Ge3Si6C (space group Imm2) was studied in r2SCAN, where its average volume per atom equals 19 Å3/atom. TiWSSe₃ (space group C2/m) (P = 2 GPa) was studied in rev-vdW-DF2, where its average volume per atom equals 20 Å3/atom. Within SevenNet-0 (machine-learned potential), AuGdOSe (space group P4/nmm) is found to have an average volume per atom of 19 Å3/atom. Within PBEsol, Sc₂GeO₅ (space group C2/c) (under uniaxial strain of -2% in the [010] direction) is found to have an average volume per atom of 12 Å3/atom. In experiments on unstrained Sc2GeO5 (C2/c), the volume is 12.69 Å³/atom (diffraction).